compound & symmetry & system & method & remark & heat of formation [eV/atom] & experiment \\
\hline
AuAsO$_{4}$ & C2/c, #15 & - & MACE-MPA-0+D3(BJ) (machine-learned potential) & - & -0.86 & - \\
beta-Si$_{3}$N$_{4}$ & - & - & r2SCAN meta-GGA & - & -1.28 & formation enthalpy -828 kJ/mol, or -1.226 eV/atom (powder, 298.15 K, fluorine combustion calorimetry) \\
ordered Na$_{0.75}$Li$_{0.25}$Br$_{0.75}$Cl$_{0.25}$ & R3m, #160 & - & DFT (PBE) & - & -1.64 & - \\
Ca$_{4}$SiI$_{4}$ & P$\bar{4}$3m, #215 & - & PET-OMAD-S (machine-learned potential) & - & -1.00 & - \\
In$_{6}$Te$_{5}$S & Cm, #8 & - & SevenNet-l3i5+D3(BJ) (machine-learned potential) & - & -0.32 & - \\
SnCN$_{2}$H$_{5}$IBr$_{2}$ & Pm, #6 & - & DFT-LDA & - & -0.63 & - \\
LaP$_{3}$O$_{9}$ & C222$_{1}$, #20 & - & DFT (PBEsol) & - & -2.54 & - \\
NiAs-type IrSn & P63/mmc & - & SevenNet-0 (machine-learned potential) & - & -0.24 & - \\
ordered Ga$_{0.4}$Al$_{0.6}$As & Imm2, #44 & - & r2SCAN meta-GGA & doubtful: it includes the strain energy of another functional's geometry & -0.56 & - \\
Cu2GeTe3 & Imm2 & - & DFT (PBEsol) & - & -0.07 & Cu2GeTe3 (phase not stated): formation enthalpy -92 kJ/mol (298 K, EMF) \\
ordered Ga$_{0.5}$Al$_{0.5}$P$_{0.5}$Sb$_{0.5}$ & R3m, #160 & - & WC & doubtful: it includes the strain energy of another functional's geometry & -0.20 & - \\
ordered Ga$_{0.5}$Al$_{0.5}$Te & P3m1, #156 & nanosheet, 1-layer slab & MS2 & doubtful: it includes the strain energy of another functional's geometry & -0.39 & - \\